DFT results

| compound | symmetry | case | method | remark | result | expt. |
|---|---|---|---|---|---|---|
| AgH$_6$IrLi$_2$ | P$\bar{3}$m1, trigonal | - | RPA@r²SCAN | - | heat of formation -0.23 eV per atom | - |
| C2H7N3O2 | P-1 | at 3 GPa | r²SCAN+D3(BJ) | doubtful: two programs disagree under rVV10 | hole effective mass (harmonic mean over directions) 2.777 m₀ | - |
| FeIr$_3$Pd$_3$Pt | Pmm2, orthorhombic | uud state | PBEsol+SOC | - | magnetic moment 0.14 μB per atom | - |
| HfO$_3$Zn | R$\bar{3}$, rhombohedral | - | DFT-PBEsol | doubtful | hole effective mass (harmonic mean over directions) 1.606 m₀ | - |
| CrNaTe$_2$ | P$\bar{3}$m1, trigonal | - | DFT (LDA) | without LO-TO splitting | highest-frequency Γ mode without LO–TO splitting 231 cm^-1 | - |
| C$_{26}$H$_{16}$O$_2$ | P2$_1$/c, monoclinic | +1% equibiaxial strain in (010) | rVV10 | - | atomic volume 9.7 Å³ per atom | unstrained C26H16O2 (P21/c): volume 10.26 Å³/atom (296 K, diffraction) |
| ZnNiMn2C | P4/mmm, No. 123 | magnetic ordering: UUD | DFT-PBEsol | - | maximum atom-resolved spin moment 1.995 μ_B; ΔE vs. the calculation with initially parallel spins 21.23 meV per Mn atom; electronic DOS in a window of about ±0.4 eV centered on the Fermi energy 0.803 states/eV per atom; DOS spin polarization near E$_F$ -10.82 % | - |
| C$_{10}$H$_{12}$N$_2$ | P2$_1$/c, monoclinic | P = 1 GPa | r²SCAN+D3(BJ) | - | maximum distance from H to its first-shell neighbors 1.095 Å; volume change -6.572 % | - |
| AgI$_6$Na | P$\bar{1}$, triclinic | - | PET-OMAD-S (machine-learned potential) | - | incompressibility 10 GPa | - |
| Pt$_3$S$_3$Se$_2$Te | P3m1, trigonal | - | r²SCAN+D3(BJ) | - | atomic volume 20.1 Å³ per atom | - |
| As$_2$Te | P$\bar{3}$m1, trigonal | - | SCAN+rVV10 | - | atomic volume 24.2 Å³ per atom | - |
| Ni$_2$Si$_6$Ti | Immm, orthorhombic | +2% equibiaxial strain in (010) | MACE-MPA-0 (machine-learned potential) | - | atomic volume 14.4 Å³ per atom | - |